First-principles data

compound	space group	case	measured	theory	remark	result
Ge1 O4 Sn1	P2/c, No. 13	-	-	HSE06	-	calculated lowest direct bandgap 3.556 eV
In	R-3m, No. 166	-	-	PBEsol	-	out-of-plane (c-axis) ρλ product 6.759 10⁻¹⁶ Ω m²
Co1 Si3 Ta8	P422, No. 89	-	-	HSE06	-	compression modulus 235 GPa
Al1 N1 Ti2	P63/mmc, No. 194	+1% uniaxial deformation along [1-100]	-	HLE17	-	DOS within ~0.2 eV of EF 0.525 states/eV per atom
Mn1 Pd5	P-62m, No. 189	sheared by +2.25% between the [1-100] and [11-20] axes	-	vdW-DF2	not the ground state	DOS within ~0.2 eV of EF 1.129 states/eV per atom; spin polarization around the Fermi energy 10.18 %; maximum local spin moment 4.068 μ_B
Ag1 Mg1 Na1 S4 Sn1	I-4, No. 82	+2.4% strain along [001], no Poisson relaxation	-	HSE06	-	calculated electronic band gap 2.55 eV
Ge1 Nb1 Pd1	P63mc, No. 186	-	-	MS2	-	calculated electronic band gap 0.00 eV
Mo2TiSi3	Amm2	+0.75% uniaxial strain along [010]	-	r²SCAN	-	DOS within ~0.2 eV of EF 0.140 states/eV per atom; energy relative to the unstrained structure 0.798 meV per atom; stress along the uniaxial loading direction (positive for tension) 2.328 GPa
Cl4 Cs1 K1 Pd1	Pmmm, No. 47	(001) in-plane biaxial strain of -1.5%	-	r²SCAN	without LO-TO splitting	highest optical phonon frequency at Γ 322 cm⁻¹
Hf1 S6 Sn3 Te2	P3m1, No. 156	-	-	LDA	-	calculated electronic band gap 0.00 eV
Ag2 Mg1 Zn1	P4/mmm, No. 123	-	Ag2 Mg1 Zn1 (Fm-3m): volume 16.78 Å³/atom (diffraction)	r²SCAN+SOC	-	volume 16.6 Å3/atom
ScInN2	Pmmn	-	-	HSE06	-	calculated lowest direct bandgap 3.184 eV
Ag1 F6 Ge1 Tl1	P312, No. 149	(0001) biaxial strain, ε∥ = -4.5%, ε⊥ = 0	-	PBEsol	-	calculated electronic band gap 2.75 eV
Li1 Rh2 Ti1	P4/mmm, No. 123	-	-	PET-MAD-S 1.6 (machine-learned potential)	-	volume 13.4 Å3/atom
CrB-type MnB	-	-	-	HSE06	-	DOS within ~0.2 eV of EF 0.258 states/eV per atom; spin polarization around the Fermi energy -22.29 %; maximum local spin moment 3.197 μ_B
C5 Mo2 W2 Zr1	P3m1, No. 156	-	-	SCAN	-	DOS within ~0.2 eV of EF 0.355 states/eV per atom
Al2 As1 In2 P1 Sb2	Cm, No. 8	-1% uniaxial deformation along [100]	-	HISS	-	calculated lowest direct bandgap 0.822 eV; energy relative to the unstrained structure 0.956 meV per atom; stress along the uniaxial loading direction (positive for tension) -1.111 GPa
Ru2 V1 Zn1	P4/mmm, No. 123	-	-	PBEsol	-	E_f -0.22 eV per atom
Be2 P4 Si1 Sn1	I-4, No. 82	(001) in-plane biaxial strain of +2%	-	r²SCAN	-	unit cell dimension a 5.367 Å; c-axis lattice parameter 10.38 Å; mass density 3.207 g cm⁻³; mean nearest-neighbour distance 2.248 Å; shortest P–X distance (X in the first shell) 2.191 Å; largest P–ligand distance in the first coordination shell 2.504 Å
chalcopyrite BeSiN2	-	(110) in-plane biaxial strain of +2%	-	HSE06	-	calculated lowest direct bandgap 4.875 eV
C2 Cu1 Na1	P4/mmm, No. 123	(110) in-plane biaxial strain of -1%	-	r²SCAN	-	energy relative to the unstrained structure 2.757 meV per atom; avg. in-plane stress (+ = tension) -2.659 GPa
TaZn2	I4/mmm	-	-	HSE06	-	E_f -0.05 eV per atom
Ta2NbN3	P63/mmc	-	-	r²SCAN	-	DOS within ~0.4 eV of EF 0.257 states/eV per atom
Ge1 Pb5 Sn2	Pm, No. 6	(001) in-plane biaxial strain of +4.5%	-	r²SCAN	without LO-TO splitting	highest optical phonon frequency at Γ 163 cm⁻¹
Ag1 Cu2 W1	P4/mmm, No. 123	-	-	r²SCAN+SOC	-	E_f 0.28 eV per atom
chalcopyrite AgTlSe2	-	-	AgTlSe2 (phase not stated): band gap 0.7 eV	HISS	-	calculated electronic band gap 0.48 eV
Al1 N5 Sc3 Y1	I4mm, No. 107	-	-	LDA	-	volume 11.1 Å3/atom
ZrRuNiZn	F-43m	-	-	BEEF-vdW	-	lowest q = 0 optical phonon frequency ν_opt (minus sign if imaginary) 167.2 cm⁻¹
ScHfTi2P2	I4mm	-	-	PET-MAD-S 1.6 (machine-learned potential)	-	elastic modulus C44 87.51 GPa; polycrystalline Poisson's ratio ν (Hill average) 0.252; longitudinal wave velocity of the polycrystalline aggregate 5.981 km s⁻¹; aggregate shear-wave velocity VS 3.443 km s⁻¹; θD from the mean sound velocity 450.6 K
SrCa3N2Br2	Pm	-	-	PET-OMAD-S (machine-learned potential)	-	volume 20.8 Å3/atom
Cr1 Ga1 Nb1 O8 V1	Cm, No. 8	-	-	PBEsol	-	magnetization M 0.25 μ_B/atom
YHfCu	P4/nmm	-	-	MACE-MPA-0 (machine-learned potential)	-	lowest q = 0 optical phonon frequency ν_opt (minus sign if imaginary) 76.63 cm⁻¹